{"compound": "NbAs2", "space_group": "#12", "system": "started as C2", "method": "PBE", "calculated density [g/cc]": 7.312, "average nearest-neighbor distance [Å]": 2.628, "unit-cell edge length a [Å]": 9.438, "unit-cell parameter b [Å]": 3.411, "length of lattice vector c [Å]": 7.865, "lattice angle β of the conventional cell [degrees]": 119.4, "experimental value": "density = 7.41 g/cm³ (monoclinic), a = 9.356, b = 3.382, c = 7.797 Å (powder XRD, on the paper's own axes)"}
{"compound": "ScLiNa2F6", "space_group": "#225", "method": "PBEsol", "calculated density [g/cc]": 2.845, "average nearest-neighbor distance [Å]": 2.132, "unit-cell edge length a [Å]": 7.908, "avg. NN distance at the Sc site (6 neighbors) [Å]": 1.991}
{"compound": "Ruddlesden-Popper HfSr2O4", "space_group": "#139", "method": "PBEsol", "calculated density [g/cc]": 6.612, "average nearest-neighbor distance [Å]": 2.149, "unit-cell edge length a [Å]": 4.070, "length of lattice vector c [Å]": 12.67, "avg. NN distance at the Hf site (6 neighbors) [Å]": 2.051}
{"compound": "ZnCo3C", "space_group": "Pm-3m", "method": "PBE", "calculated density [g/cc]": 8.113, "average nearest-neighbor distance [Å]": 2.021, "unit-cell edge length a [Å]": 3.733, "avg. NN distance at the Zn site (12 neighbors) [Å]": 2.640}
{"compound": "TaLaSr2O6", "space_group": "#148", "method": "PBEsol", "calculated density [g/cc]": 6.526, "average nearest-neighbor distance [Å]": 2.135, "unit-cell edge length a [Å]": 6.039, "length of lattice vector c [Å]": 14.29, "avg. NN distance at the La site (6 neighbors) [Å]": 2.372}
{"compound": "GeSi5C6", "space_group": "#156", "method": "PBE", "calculated density [g/cc]": 3.661, "average nearest-neighbor distance [Å]": 1.903, "unit-cell edge length a [Å]": 3.122, "length of lattice vector c [Å]": 15.32, "avg. NN distance at the Ge site (4 neighbors) [Å]": 1.954}
{"compound": "Li2O", "space_group": "#225", "method": "PBE", "calculated density [g/cc]": 2.001, "average nearest-neighbor distance [Å]": 2.005, "unit-cell edge length a [Å]": 4.629, "avg. NN distance at the O site (8 neighbors) [Å]": 2.005, "experimental value": "density = 2.013 g/cm³ (CaF2 type), a = 4.619 Å (antifluorite)"}
{"compound": "SnGeC3", "space_group": "#160", "method": "PBEsol", "calculated density [g/cc]": 6.059, "average nearest-neighbor distance [Å]": 1.813, "unit-cell edge length a [Å]": 3.262, "length of lattice vector c [Å]": 40.58, "avg. NN distance at the C site (4 neighbors) [Å]": 1.937}
{"compound": "Au2InAl3", "space_group": "Fmm2", "method": "PBEsol", "calculated density [g/cc]": 8.941, "average nearest-neighbor distance [Å]": 2.696, "unit-cell edge length a [Å]": 5.529, "unit-cell parameter b [Å]": 9.169, "length of lattice vector c [Å]": 8.641, "avg. NN distance at the Au site (10 neighbors) [Å]": 2.768}
{"compound": "GaIn6N7", "space_group": "#160", "method": "PBEsol", "calculated density [g/cc]": 6.806, "average nearest-neighbor distance [Å]": 2.110, "unit-cell edge length a [Å]": 3.479, "length of lattice vector c [Å]": 59.82, "avg. NN distance at the N site (4 neighbors) [Å]": 2.133}
{"compound": "YSc3GaN5", "space_group": "R3m", "method": "PBEsol", "calculated density [g/cc]": 5.280, "average nearest-neighbor distance [Å]": 2.234, "unit-cell edge length a [Å]": 3.204, "length of lattice vector c [Å]": 38.59, "avg. NN distance at the Ga site (6 neighbors) [Å]": 2.187}
{"compound": "IrHfSi", "space_group": "#189", "method": "r²SCAN", "calculated density [g/cc]": 14.12, "average nearest-neighbor distance [Å]": 2.558, "unit-cell edge length a [Å]": 6.416, "length of lattice vector c [Å]": 3.947, "avg. NN distance at the Ir site (12 neighbors) [Å]": 2.802}
{"compound": "Cd2Na", "space_group": "#227", "method": "PBEsol", "calculated density [g/cc]": 5.758, "average nearest-neighbor distance [Å]": 3.103, "unit-cell edge length a [Å]": 8.300, "avg. NN distance at the Cd site (6 neighbors) [Å]": 2.934}
{"compound": "CoPd", "space_group": "R-3m", "method": "PBE", "calculated density [g/cc]": 10.24, "average nearest-neighbor distance [Å]": 2.649, "unit-cell edge length a [Å]": 2.685, "length of lattice vector c [Å]": 12.89, "avg. NN distance at the Co site (12 neighbors) [Å]": 2.667}
{"compound": "Sc2FeLaO6", "space_group": "#121", "method": "PBEsol", "remark": "not the ground state", "calculated density [g/cc]": 5.273, "average nearest-neighbor distance [Å]": 2.086, "unit-cell edge length a [Å]": 5.510, "length of lattice vector c [Å]": 7.898, "avg. NN distance at the Fe site (4 neighbors) [Å]": 2.068}
{"compound": "ZrSiN2O", "space_group": "#9", "method": "LDA", "calculated density [g/cc]": 3.592, "average nearest-neighbor distance [Å]": 1.723, "unit-cell edge length a [Å]": 10.09, "length of lattice vector c [Å]": 5.317, "lattice angle β of the conventional cell [degrees]": 91.22, "avg. NN distance at the Zr site (4 neighbors) [Å]": 2.061}
{"compound": "Ga4AlAs5", "space_group": "I-4m2", "method": "PBE", "calculated density [g/cc]": 4.775, "average nearest-neighbor distance [Å]": 2.485, "unit-cell edge length a [Å]": 4.063, "length of lattice vector c [Å]": 28.67, "avg. NN distance at the As site (4 neighbors) [Å]": 2.486}
{"compound": "In2GaAlAs4", "space_group": "Cm", "method": "PBEsol", "calculated density [g/cc]": 5.136, "average nearest-neighbor distance [Å]": 2.497, "unit-cell edge length a [Å]": 13.76, "unit-cell parameter b [Å]": 4.148, "length of lattice vector c [Å]": 7.202, "lattice angle β of the conventional cell [degrees]": 99.93}
{"compound": "LiSbTe2", "space_group": "#58", "method": "PBEsol", "calculated density [g/cc]": 5.714, "average nearest-neighbor distance [Å]": 3.016}
{"compound": "ordered ZnSe0.75S0.25", "space_group": "#215", "method": "PBEsol", "calculated density [g/cc]": 5.113, "average nearest-neighbor distance [Å]": 2.377, "unit-cell edge length a [Å]": 5.564, "avg. NN distance at the Zn site (4 neighbors) [Å]": 2.410}
{"compound": "α-Co2Si", "method": "PBEsol", "calculated density [g/cc]": 7.885, "average nearest-neighbor distance [Å]": 2.281, "unit-cell edge length a [Å]": 4.804, "unit-cell parameter b [Å]": 3.671, "length of lattice vector c [Å]": 6.971, "avg. NN distance at the Co site (13 neighbors) [Å]": 2.488, "experimental value": "density = 7.46 g/cm³ (X-ray), a = 4.906, b = 3.729, c = 7.09 Å (powder, Guinier X-ray diffraction, on the paper's own axes)"}
{"compound": "ZrHf2SiO8", "space_group": "#25", "method": "PBEsol", "calculated density [g/cc]": 8.008, "average nearest-neighbor distance [Å]": 1.978, "unit-cell edge length a [Å]": 3.451, "unit-cell parameter b [Å]": 3.469, "length of lattice vector c [Å]": 10.47, "avg. NN distance at the Si site (4 neighbors) [Å]": 1.906}
{"compound": "SnVRh2", "space_group": "#225", "method": "PBEsol", "calculated density [g/cc]": 10.27, "average nearest-neighbor distance [Å]": 2.701, "unit-cell edge length a [Å]": 6.239, "avg. NN distance at the V site (8 neighbors) [Å]": 2.701, "experimental value": "a = 6.192 Å (Heusler L2_1, quenched two-phase sample)"}
{"compound": "PbMgAs2", "space_group": "#156", "method": "r²SCAN", "calculated density [g/cc]": 5.428, "average nearest-neighbor distance [Å]": 2.629, "unit-cell edge length a [Å]": 4.365, "length of lattice vector c [Å]": 7.069, "avg. NN distance at the Pb site (4 neighbors) [Å]": 2.755}
{"compound": "Ti2MgSrO6", "space_group": "#121", "method": "PBEsol", "calculated density [g/cc]": 4.607, "average nearest-neighbor distance [Å]": 2.033, "unit-cell edge length a [Å]": 5.322, "length of lattice vector c [Å]": 7.728, "avg. NN distance at the Mg site (8 neighbors) [Å]": 2.425}
{"compound": "AgTlS", "space_group": "Pnma", "method": "r²SCAN", "calculated density [g/cc]": 7.838, "average nearest-neighbor distance [Å]": 2.723, "unit-cell edge length a [Å]": 9.211, "unit-cell parameter b [Å]": 4.400, "length of lattice vector c [Å]": 7.199, "avg. NN distance at the S site (4 neighbors) [Å]": 2.671}
{"compound": "O3-FeNaO2", "method": "PBEsol", "remark": "not the ground state", "calculated density [g/cc]": 4.340, "average nearest-neighbor distance [Å]": 2.133, "unit-cell edge length a [Å]": 3.017, "length of lattice vector c [Å]": 16.14, "shortest interatomic distance involving Fe [Å]": 2.055, "experimental value": "a = 3.03, c = 15.96 Å (F5_1 type); FeNaO2 (phase not stated): density = 4.05 g/cm³"}
{"compound": "TaVSe5", "space_group": "Pmma", "method": "LDA", "calculated density [g/cc]": 6.381, "average nearest-neighbor distance [Å]": 2.403, "unit-cell edge length a [Å]": 8.751, "unit-cell parameter b [Å]": 4.830, "length of lattice vector c [Å]": 7.717, "mean first-shell distance at the Se site [Å]": 2.466}
{"compound": "Ga3As2Sb", "space_group": "Cm", "method": "r²SCAN", "calculated density [g/cc]": 5.385, "average nearest-neighbor distance [Å]": 2.485, "unit-cell edge length a [Å]": 21.38, "unit-cell parameter b [Å]": 4.123, "length of lattice vector c [Å]": 7.135, "lattice angle β of the conventional cell [degrees]": 109.5}
{"compound": "chalcopyrite GaCuTe2", "method": "PBEsol", "calculated density [g/cc]": 6.016, "average nearest-neighbor distance [Å]": 2.568, "unit-cell edge length a [Å]": 5.988, "length of lattice vector c [Å]": 11.96, "avg. NN distance at the Te site (4 neighbors) [Å]": 2.593, "experimental value": "density = 5.99 g/cm³ (chalcopyrite), a = 6.013, c = 11.93 Å (chalcopyrite, 298 K)"}
{"compound": "BiRuSc2O6", "space_group": "#146", "method": "PBE", "calculated density [g/cc]": 6.443, "average nearest-neighbor distance [Å]": 2.082, "unit-cell edge length a [Å]": 5.478, "length of lattice vector c [Å]": 14.76, "avg. NN distance at the Ru site (6 neighbors) [Å]": 2.099}
{"compound": "S", "space_group": "#166", "method": "PBE+D3(BJ)", "calculated density [g/cc]": 3.240, "average nearest-neighbor distance [Å]": 2.543, "unit-cell edge length a [Å]": 3.567, "length of lattice vector c [Å]": 4.474, "shortest interatomic distance involving S [Å]": 2.543, "experimental value": "S (Fddd): density = 2.06 g/cm³ (293 K)"}